{"compound": "Ag3CuIn8", "space_group": "C222", "system": "-3% biaxial strain in the (001) plane", "method": "PET-MAD-S 1.6 (machine-learned potential)", "cell volume per atom [A^3/atom]": 21.2}
{"compound": "CuZr", "space_group": "Pm-3m", "method": "HSE06 hybrid DFT", "remark": "doubtful", "largest local spin magnetic moment μ_spin [μ_B]": 0.402}
{"compound": "Ge2SSe", "system": "sheet, +1.2% biaxial strain in its plane", "method": "revTPSS", "remark": "doubtful", "electron effective mass [mₑ]": 0.20}
{"compound": "Mg2Cd2S3Se", "space_group": "Cmmm", "system": "+1% (010) biaxial strain", "method": "PET-OMAD-S (machine-learned potential)", "E(ε) − E(0) [meV per atom]": 1.704, "average in-plane stress (tensile positive) [GPa]": 1.379}
{"compound": "TiNbSi2", "space_group": "Pmmm", "method": "GGA-PBE", "softest optical mode frequency at q = 0 (negative if unstable) [cm-1]": -74.00}
{"compound": "In3GaSe3S", "space_group": "P3m1", "system": "+0.5% biaxial strain in the (0001) plane", "method": "GLLB-SC", "electron effective mass [mₑ]": 0.12}
{"compound": "Cd5ZnO6", "space_group": "P-3m1", "experiment": "Cd5ZnO6 (alloy, Fm-3m): optical gap = 2.88 eV (film, optical absorption)", "method": "HSE03", "remark": "doubtful: the step to a band edge, which was taken from another method's bands, may not hold here", "theoretical bandgap [eV]": 0.83}
{"compound": "L12 TiPd3", "space_group": "Pm-3m", "system": "on the lattice of TiZn3", "method": "GGA-PBE", "average nearest-neighbor distance ⟨dNN⟩ [Å]": 2.774, "average Pd-site bond length (12 nearest neighbors) [Å]": 2.774}
{"compound": "MnPt4Ni3", "space_group": "P4mm", "method": "PET-OMat-S (machine-learned potential)", "softest optical mode frequency at q = 0 (negative if unstable) [cm-1]": 85.30}
{"compound": "Ga3PSb2", "space_group": "P3m1", "system": "external pressure of 4.5 GPa", "method": "PET-OMat-S (machine-learned potential)", "cell volume per atom [A^3/atom]": 24.9}
{"compound": "Ga2AlP2Sb", "space_group": "I-4m2", "method": "GGA-PBE", "theoretical density [g/cc]": 4.106, "average nearest-neighbor distance ⟨dNN⟩ [Å]": 2.454, "cell parameter a [Å]": 4.065, "lattice constant c [Å]": 17.14, "average P-site bond length (4 nearest neighbors) [Å]": 2.423}
{"compound": "Co4HfZrSi4", "space_group": "Cmmm", "method": "RPBE", "formation enthalpy [eV per atom]": -0.73}
{"compound": "AlCNi3", "space_group": "Pm-3m", "system": "on the lattice of MgCNi3", "method": "GGA-PBE", "largest local spin magnetic moment μ_spin [μ_B]": 0.000}
{"compound": "Ba2ZrSnO6", "space_group": "P4/mmm", "method": "rigid-ion Morse (force field)", "cell volume per atom [A^3/atom]": 14.4}
{"compound": "CsBiF6", "space_group": "R-3", "system": "strained +1.8% in shear between [1-100] and [0001]", "method": "PBEsol+D3", "E(ε) − E(0) [meV per atom]": 0.070, "tangential stress [GPa]": 0.037}
{"compound": "MnAl", "space_group": "Pm-3m", "experiment": "MnAl (τ, P4/mmm): ordered moment = 1.94 μB (for Mn)", "method": "GGA-PBEsol", "largest local spin magnetic moment μ_spin [μ_B]": 1.786}
{"compound": "In3AlSb2As2", "space_group": "R3m", "method": "PET-MAD-S 1.6 (machine-learned potential)", "cell volume per atom [A^3/atom]": 30.1}
{"compound": "TaNbO5", "space_group": "Pm", "system": "-1.6% (001) biaxial strain", "method": "GGA-PBEsol", "electron effective mass [mₑ]": 0.74}
{"compound": "ZnGeN2", "space_group": "R3m", "system": "-1% uniaxial strain along [0001]", "method": "MACE-MPA-0+D3(BJ) (machine-learned potential)", "E(ε) − E(0) [meV per atom]": 1.015, "uniaxial normal stress (compression negative) [GPa]": -2.752}
{"compound": "Re3MoO12", "space_group": "P4/mmm", "method": "GGA-PBE", "theoretical density [g/cc]": 6.485, "average nearest-neighbor distance ⟨dNN⟩ [Å]": 1.881, "cell parameter a [Å]": 5.352, "lattice constant c [Å]": 7.568, "average Re-site bond length (5 nearest neighbors) [Å]": 1.883}
{"compound": "Pb2BiAsO6", "space_group": "P4/mmm", "method": "GGA-PBEsol", "cell volume per atom [A^3/atom]": 14.3}
{"compound": "delafossite LaCuO2", "space_group": "R-3m", "system": "-1.5% (0001) biaxial strain", "method": "r2SCAN meta-GGA", "theoretical Eg (direct) [eV]": 2.854}
{"compound": "Mo4Se3Te5", "space_group": "Pm", "system": "(001) biaxial strain, ε∥ = -3%, ε⊥ = 0", "method": "rev-vdW-DF2", "average in-plane stress (tensile positive) [GPa]": -6.054}
{"compound": "FeNi2F9", "space_group": "P-3m1", "method": "PBE+U", "cell volume per atom [A^3/atom]": 14.0}